Calculated properties

Within PBEsol+D3(BJ), Si₄C₃Ge in #215 (-1.5% isotropic strain within the (001) plane) is found to have an elastic strain energy of 5.693 meV/atom and a mean biaxial stress (tension positive) of -4.620 GPa. W₂AuPd₃ in #25 was studied in DFT-PBEsol (remark: without LO-TO splitting), where its highest phonon wavenumber at q = 0 (without LO–TO splitting) equals 219 cm-1. Within DFT (LDA), NbRuIrCo in Pmmm is found to have a lowest Γ-point phonon frequency excluding acoustic modes (imaginary reported as negative) of 145.4 cm-1. YNiGe2 in R-3m was studied in DFT-PBEsol, where its B0 equals 113 GPa. ordered ZnSiP₀.₅Sb₁.₅ in #5 was studied in PBEsol0+SOC, where its theoretical Eg^dir equals 1.754 eV, its VRH shear modulus G equals 40.79 GPa, its Young's modulus (Voigt–Reuss–Hill average) equals 102.3 GPa, its Poisson's ratio νH in the Hill approximation equals 0.254, its longitudinal wave speed cL in a polycrystal equals 4.993 km s⁻¹ and its S-wave velocity of the polycrystalline material equals 2.869 km s⁻¹. Within HSE06+D3, orthorhombic SiS₂ (ε_[100] = -1%, uniaxial) (remark: doubtful: the k-points may have missed a band edge, or a crossing of bands) is found to have a theoretical VBM–CBM gap of 4.0 eV. Zr₃Ir₂RhAl₃ in #189 was studied in DFT-PBEsol, where its E_f equals -0.9 eV per atom. Within DFT (LDA), PbSi4C in Imm2 (-1.2% uniaxial strain along [010]) is found to have a cell volume per atom of 19 A^3/atom. Within PET-OMAD-S (machine-learned potential), Ga₂AlPN₂ in #44 (remark: without LO-TO splitting) is found to have a highest phonon wavenumber at q = 0 (without LO–TO splitting) of 602 cm-1. ordered Sc₀.₂₅Ga₀.₂₅Al₀.₅N in #156 was studied in DFT-r2SCAN, where its cell volume per atom equals 12 A^3/atom. CoNiAl₂ in #123 was studied in SevenNet-0 (machine-learned potential) (remark: without LO-TO splitting), where its highest phonon wavenumber at q = 0 (without LO–TO splitting) equals 286 cm-1. Within DFT-HSE06, B₃P₂Sb in #156 ((0001) in-plane biaxial strain of +1.5%, no out-of-plane cell relaxation) is found to have a theoretical Eg^dir of 2.115 eV. PbSnS2 in C2/m was studied in PET-OMat-S (machine-learned potential), where its lowest Γ-point phonon frequency excluding acoustic modes (imaginary reported as negative) equals -40.13 cm-1. Within HSE12s, Sc₃Cu₂Zn₃ in #189 (cell parameters taken from Sc₃Pd₂Zn₃) is found to have a mean density of states in a window of roughly ±0.2 eV centred on EF of 0.700 states/eV per atom. ordered Ga₂Te₁.₅Se₁.₅ in #1 (at 2 gigapascals) was studied in DFT-r2SCAN, where its static dielectric constant κ equals 12. 2H-CuGaO₂ was studied in RPA@r²SCAN, where its E_f equals -1.6 eV per atom. Within DFT-r2SCAN, B₃AlAsSb₃ in #160 is found to have a mean density of states in a window of roughly ±0.2 eV centred on EF of 0.146 states/eV per atom. ordered Sn₀.₄Ge₀.₂Si₀.₄ in #166 (-0.8% isotropic strain within the (0001) plane) was studied in r²SCAN+SOC, where its theoretical VBM–CBM gap equals 0.0 eV. ordered SnS₀.₈Te₀.₂ in #166 (cell parameters taken from Pb₅S₄Te) was studied in DFT-PBEsol, where its lowest Γ-point phonon frequency excluding acoustic modes (imaginary reported as negative) equals -83.05 cm-1. Within DFT-HSE06, TiMo₅ in #65 is found to have a cell volume per atom of 15 A^3/atom. ordered Cd₀.₂₅Zn₀.₇₅Se in #160 was studied in RS-DDH, where its theoretical VBM–CBM gap equals 1.9 eV. When Cd0.25Zn0.75Se (alloy, F-43m) is measured, the band gap is 2.46 eV (film, 15 K, photoluminescence). Within HSE06+D3(BJ), As₅P₃ in #156 (ε_[112̄0] = +2%, uniaxial) is found to have a mean density of states in a window of roughly ±0.2 eV centred on EF of 0.126 states/eV per atom, an elastic strain energy of 3.633 meV/atom and a uniaxial normal stress (compression negative) of 2.705 GPa. Within PBE0, Mg₅ZnTe₂SSe₃ in #1 is found to have a theoretical VBM–CBM gap of 3.8 eV. Sc₃AlO₆ in #164 was studied in DFT-HSE06, where its cell volume per atom equals 12 A^3/atom.